Computed values

When ScGaAl2N4 (Cm) (+0.8% biaxial strain in the (010) plane) is calculated with GGA-PBEsol, the volume is 11.8 Å³/atom. We ran PBE+D3(BJ) on 2H-tantalum disulfide and found that its density of states within about 0.2 eV of the Fermi level is 0.739 states/eV per atom, its Drude plasma energy (mean over directions) is 3.169 eV, its Drude plasma energy (in the basal plane) is 3.738 eV, its Drude plasma energy (along c) is 1.474 eV, its resistivity times mean free path, ρλ (mean over directions) is 15.49 10⁻¹⁶ Ω m² and its resistivity times mean free path, ρλ (in the basal plane) is 11.09 10⁻¹⁶ Ω m². In experiments on it, the plasma energy is 2.98 eV (single crystal, in the basal plane, in-plane reflectivity) and the plasma energy is 2.98 eV (roughly, in the basal plane, from the integrated optical conductivity, on a single crystal). When PtSn4 (Ccce) is calculated with GGA-PBEsol, the density of states within about 0.2 eV of the Fermi level is 0.348 states/eV per atom. When O8 Si3 Ti1 (P3m1) (+4.5% biaxial strain in the (10-10) plane, other dimensions held) is calculated with r²SCAN, the calculated band gap is 4.12 eV.